Calculated properties

crystal & symmetry & case & expt. & functional & mean atomic volume [Å3/atom] \\
\hline
monoclinic ordered Sn1.5Ge0.5SiN4 & Pm & at 4 GPa & - & PET-MAD-S 1.6 (machine-learned potential) & 13.1 \\
pyrite-type iridium ditelluride & - & +3% uniaxial strain along [111] & unstrained IrTe2 (C2): volume = 23.77 Å³/atom (100 K, diffraction) & PET-MAD-S 1.6 (machine-learned potential) & 23.5 \\
hexagonal niobium phosphide & P-6m2 & - & - & DFT (PBEsol) & 15.6 \\
Mo & Im-3m & started as bcc & volume = 15.59 Å³/atom (diffraction) & PET-OMat-S (machine-learned potential) & 15.8 \\
fcc nickel & - & no spin & Ni (Fm-3m): volume = 10.94 Å³/atom (293 K, diffraction) & DFT (PBEsol) & 10.3 \\
cubic ReSTe & F-43m & - & volume = 21.11 Å³/atom (296 K, diffraction) & revPBE & 22.5 \\
orthorhombic ordered Ba0.5Ca0.5CdSi & Pmm2 & - & - & DFT (PBE) & 27.9 \\
21R-silicon carbide & - & -0.75% uniaxial strain along [0001] & unstrained SiC (P3m1): volume = 10.34 Å³/atom (diffraction) & PET-OMat-S (machine-learned potential) & 10.4 \\
cubic LiCuHf4S8 & F-43m & - & - & DFT (PBE) & 20.4 \\
rock-salt mercury telluride & - & started as rocksalt & HgTe (F-43m): volume = 33.85 Å³/atom (diffraction) & PET-OMat-S (machine-learned potential) & 29.1 \\
hexagonal DyFeCo4 & P-6m2 & -1% biaxial strain in the (0001) plane & - & DFT (PBEsol) & 12.9 \\
ilmenite CdSnO3 & R-3 & +1% biaxial strain in the (10-10) plane & - & MACE-MPA-0+D3(BJ) (machine-learned potential) & 13.4 \\
zinc-blende GaP & F-43m & - & volume = 20.24 Å³/atom (diffraction) & DFT (PBE) & 20.9 \\
Hg4Se3Te & Pmm2 & - & - & DFT-LDA & 29.5 \\
TeO3 & R-3c & at 15 GPa & TeO3 (R-3c) at ambient pressure: volume = 11.27 Å³/atom (diffraction) & DFT (PBE) & 10.7 \\
tetragonal In3PAs2 & I-4m2 & - & - & DFT-LDA & 26.6 \\
pyrite-type ruthenium disulfide & - & - & volume = 14.72 Å³/atom (diffraction) & r2SCAN meta-GGA & 14.9 \\
Al2PAs & P3m1 & -3% uniaxial strain along [0001] & - & DFT (PBEsol) & 21.3 \\
β-lithium phosphate & - & -0.75% biaxial strain in the (100) plane & unstrained Li3PO4 (Pmn21): volume = 9.72 Å³/atom (diffraction) & DFT (PBE) & 9.8 \\
antiperovskite Cr3GaN & Pm-3m & +3% uniaxial strain along [111] & - & PET-OMAD-S (machine-learned potential) & 10.9 \\
trigonal diniobium carbide & P-3m1 & - & - & DFT (PBE) & 14.1 \\
rock-salt RbF & Fm-3m & - & volume = 22.43 Å³/atom (diffraction) & PET-OMat-S (machine-learned potential) & 23.6 \\
hexagonal ordered KHg0.5Zn0.5As & P-6m2 & - & - & PBE+D3 & 28.8 \\
tetragonal GaAl2PAs2 & I-4m2 & at 2 GPa & - & TPSS & 21.8 \\